Zn4SSeTe2 [P3m1] by Stillinger-Weber (force field) (remark: without LO-TO splitting) → ω_max(Γ) 414 1/cm
SrPbHf2O6 [P4/mmm] by DFT (PBEsol) → cell volume per atom 13.8 Å³/atom
MnFeCo6 [P4/mmm] by DFT (PBE) → density ρ 8.738 g/cc, average nearest-neighbor distance ⟨dNN⟩ 2.495 Å, lattice parameter a 3.538 Å, unit cell dimension c 7.050 Å, average distance from the Co site to its 12 nearest neighbors 2.499 Å
Ta2O5 [Pbam], +3.6% shear strain between [100] and [010] by DFT (PBEsol) → CBM effective mass 0.70 mₑ
ZrSiO4 [P2_1] by optB86b-vdW (remark: doubtful) → directionally averaged hole effective mass (harmonic mean) 3.247 mₑ
Sr3MgNb2O9 [P-3m1] by SevenNet-l3i5 (machine-learned potential) → lowest optical-branch frequency at the BZ center (negative for an imaginary mode) -70.52 1/cm
NaTl [Fd-3m] by DFT (PBEsol) → D(E) averaged from about 0.2 eV below to about 0.2 eV above EF 0.412 states/eV per atom, avg. Fermi velocity vF 6.609 10⁵ m/s
cubic GeTe [Fm-3m] by PW91 → cell volume per atom 27.2 Å³/atom; vs lab value: volume = 26.81 Å³/atom (diffraction)
Sr2TeCl2 [Ibam] by PET-MAD-S 1.6+D3(BJ) (machine-learned potential) → cell volume per atom 38.4 Å³/atom
Sn7Ge [Cm] by MACE-MPA-0 (machine-learned potential) → cell volume per atom 33.9 Å³/atom
CuInF4 [Cmmm] by DFT (PBE) → net magnetic moment μ 0.02 μB/atom
FeSbAs [Pmn2_1], biaxially strained by +1% in the (001) plane by revPBE (remark: doubtful: so small a gap may close between the k-points) → calculated bandgap energy 0.03 eV